{"formula": "CdCu2SiTe4", "sg": "Ama2", "xc": "DFT-PBEsol", "photon energy at which the absorption coefficient reaches 10 μm⁻¹ [eV]": 1.093, "reflectivity R(λ = 589 nm) [%]": 35.53, "refractive index n (λ = 589 nm)": 3.660, "extinction coefficient at 589 nm": 0.995, "refractive index n (λ = 193 nm)": 1.395, "extinction coefficient at 193 nm": 2.239}
{"formula": "BiLuO6Sr2", "sg": "C2/m", "case": "(010) in-plane biaxial strain of +0.8%", "xc": "DFT-r2SCAN", "remark": "doubtful", "effective mass of electrons [m_0]": 0.50}
{"formula": "LiSe8", "sg": "Cm", "xc": "DFT-PBEsol", "DOS near EF (about ±0.2 eV) [states/eV per atom]": 0.351}
{"formula": "VIr2Zn", "sg": "P4/mmm", "xc": "MACE-MPA-0 (machine-learned potential)", "bulk modulus B [GPa]": 224}
{"formula": "Bi3OSe3", "sg": "P6_3/m", "xc": "TPSS", "remark": "doubtful", "DOS near EF (about ±0.4 eV) [states/eV per atom]": 0.303}
{"formula": "Y3Co7Ni2", "sg": "R-3m", "xc": "BEEF-vdW", "remark": "doubtful: it includes the strain energy of another functional's geometry", "E_f [eV/atom]": -0.2}
{"formula": "MoNb2Se8Ti", "sg": "Pmm2", "xc": "r²SCAN+D3(BJ)", "DOS near EF (about ±0.4 eV) [states/eV per atom]": 0.612}
{"formula": "Fe3In4Mn2", "sg": "P-3m1", "case": "P = 12 GPa", "xc": "DFT-PBEsol", "mean atomic volume [A^3/atom]": 14}
{"formula": "LuCoAl2", "sg": "Cmcm", "xc": "DFT-PBEsol", "ρ [g/cm3]": 7.286, "average nearest-neighbour interatomic distance [angstrom]": 2.500, "a-axis length [angstrom]": 3.965, "b lattice parameter [angstrom]": 9.541, "lattice parameter c [angstrom]": 6.936, "⟨d⟩ from the Lu site to its 13 NNs [angstrom]": 3.022}
{"formula": "Au9Zn2", "sg": "C2/m", "xc": "DFT-r2SCAN", "DOS near EF (about ±0.4 eV) [states/eV per atom]": 0.266}
{"formula": "CuSbSe", "sg": "Pmn2_1", "xc": "MACE-MPA-0 (machine-learned potential)", "VRH shear modulus G [GPa]": 17.88, "Hill-averaged Young's modulus [GPa]": 48.72, "Hill-averaged Poisson ratio": 0.362, "isotropic aggregate VP [km/s]": 3.508, "polycrystalline transverse sound velocity [km/s]": 1.630, "Debye temperature derived from elastic moduli [K]": 195.8}
{"formula": "Hf2SnS4Se2", "sg": "P3m1", "case": "at 1 GPa", "xc": "MACE-MPA-0+D3(BJ) (machine-learned potential)", "mean atomic volume [A^3/atom]": 22}
{"formula": "Mn3Co2Ni7", "sg": "Pmmm", "case": "-2.25% uniaxial strain along [100]", "xc": "MEAM (force field)", "mean atomic volume [A^3/atom]": 11}
{"formula": "F2OSb2Sr2Ti2", "sg": "I4/mmm", "xc": "TPSS", "calculated band gap [eV]": 0.0}
{"formula": "Au5Bi2CoGa2", "sg": "P3m1", "xc": "DFT-PBEsol", "DOS near EF (about ±0.2 eV) [states/eV per atom]": 0.436}
{"formula": "C2H3P", "sg": "Cmc2_1", "xc": "r²SCAN+D3(BJ)", "calculated band gap [eV]": 3.6}
{"formula": "β-tin monosulfide", "sg": "Cmcm", "case": "(010) in-plane biaxial strain of +2%", "xc": "MACE-MPA-0 (machine-learned potential)", "E_strain [meV atom⁻¹]": 5.747, "mean in-plane normal stress in the tension-positive convention [GPa]": 1.778}
{"formula": "scandium(III) sulfide (Sc2S3)", "sg": "Fddd", "case": "(001) in-plane biaxial strain of +1.2%", "xc": "SevenNet-l3i5 (machine-learned potential)", "mean atomic volume [A^3/atom]": 22}
{"formula": "Nb2TaTi4W2", "sg": "C2/m", "xc": "DFT-PBEsol", "E_f [eV/atom]": 0.0}
{"formula": "LuO2P2YZn2", "sg": "P2/m", "xc": "DFT-PBEsol", "median of the energy distribution of optical transitions [eV]": 4.559}
{"formula": "HfS2Se4Zr2", "sg": "P3m1", "case": "(0001) in-plane biaxial strain of +1.5%", "xc": "PBEsol0", "calculated band gap [eV]": 1.8}
{"formula": "Ti4PbC2Se", "sg": "P-6m2", "xc": "r²SCAN+SOC", "remark": "doubtful: it includes the strain energy of another functional's geometry", "E_f [eV/atom]": -1.0}
{"formula": "Al2CrFe5", "sg": "I4/mmm", "case": "under uniaxial strain of +1.2% in the [001] direction", "xc": "DFT-r2SCAN", "remark": "doubtful: it relaxed to a cell whose proportions differ from the given one's by over 8%", "net spin moment [μB per atom]": 1.5}
{"formula": "ordered Zn0.6Hg0.4Se", "sg": "R3m", "xc": "SevenNet-l3i5 (machine-learned potential)", "elastic tensor component C44 [GPa]": 14.62, "Hill-averaged Poisson ratio": 0.347, "isotropic aggregate VP [km/s]": 3.405, "polycrystalline transverse sound velocity [km/s]": 1.646, "Debye temperature derived from elastic moduli [K]": 184.9}
{"formula": "AsIn2AlO6", "sg": "R3", "xc": "r²SCAN-L", "mh* (harmonic average over directions) [m_0]": 2.192}
{"formula": "SiCl4", "sg": "I-43m", "case": "on the lattice of SiBr4", "xc": "HSE06+D3", "calculated band gap [eV]": 7.3}
{"formula": "F3Ga2", "sg": "C2/m", "xc": "DFT-r2SCAN", "effective mass of electrons [m_0]": 0.65}
{"formula": "Al3Mo5", "sg": "Imm2", "xc": "EAM (force field)", "remark": "doubtful: it relaxed to a cell whose proportions differ from the given one's by over 8%", "mean atomic volume [A^3/atom]": 16}
{"formula": "fergusonite yttrium niobate", "xc": "DFT-HSE06", "a-axis length [angstrom]": 7.035, "b lattice parameter [angstrom]": 10.97, "lattice parameter c [angstrom]": 5.067, "ρ [g/cm3]": 5.573, "average nearest-neighbour interatomic distance [angstrom]": 1.943, "lattice angle β of the conventional cell [deg]": 131.5, "experiment": "a = 7.645, b = 10.999, c = 5.317 Å (structure refinement by Weitzel & Schröcke, on the paper's own axes), density 5.52 g/cm³"}
{"formula": "N2TeZr2", "sg": "P-3m1", "case": "under uniaxial strain of -0.75% in the [11-20] direction", "xc": "MACE-MPA-0 (machine-learned potential)", "E_strain [meV atom⁻¹]": 0.474, "uniaxial tensile stress (negative in compression) [GPa]": -1.198}
{"formula": "TaW7", "sg": "C2/m", "xc": "DFT-r2SCAN", "a-axis length [angstrom]": 5.511, "b lattice parameter [angstrom]": 9.003, "lattice parameter c [angstrom]": 5.277, "ρ [g/cm3]": 18.91, "average nearest-neighbour interatomic distance [angstrom]": 2.747, "lattice angle β of the conventional cell [deg]": 99.97}
{"formula": "CSiTi3", "sg": "Cmcm", "xc": "DFT-r2SCAN", "a-axis length [angstrom]": 3.150, "b lattice parameter [angstrom]": 10.43, "lattice parameter c [angstrom]": 8.227, "ρ [g/cm3]": 4.514, "average nearest-neighbour interatomic distance [angstrom]": 2.217}